DFT results

SrB6 in Pm-3m, No. 221, neutral Vac_B, 56-atom host supercell, B-rich regime by PET-OMat-S+D3(BJ) (machine-learned potential) -> E_f 4.5 eV
monoclinic InGaO3 by r²SCAN -> atomic volume 12 A^3/atom; vs lab value: InGaO3 (P63/mmc): volume 11.42 Å³/atom (diffraction)
PbGeSi14 in P-42m, No. 111, neutral Ge_i, supercell of 32 atoms by PBEsol -> computed energy of the lowest unoccupied state relative to the highest occupied state 0.000 eV
ZnTe, (110) surface plane, d_slab = 8.7 Å by PBE -> computed E_gap 1.7 eV; vs lab value: bulk ZnTe (cubic, F-43m): band gap 2.26 eV (300 K)
Ca2F3Cl in R3m, No. 160, (11-20) surface plane, d_slab = 7.8 Å by HSE06@PBE -> EA 1.2 eV
CdHgZnTe3 in P3m1, No. 156 by PBEsol -> lowest ω_opt(Γ) (< 0 if imaginary) 22.65 1/cm
TiVCo2Si2 in P21/m, No. 11, (010) surface plane, d_slab = 7.2 Å by LDA -> mean nearest-neighbour distance 2.273 Å, slab thickness between the outermost nuclei 5.747 Å, minimum interatomic distance 2.184 Å
D019 Mg0.25Cd0.75, (0001) surface plane, d_slab = 10.1 Å by r²SCAN (remark: doubtful) -> density of states within about 0.2 eV of the Fermi energy 0.259 states/eV per atom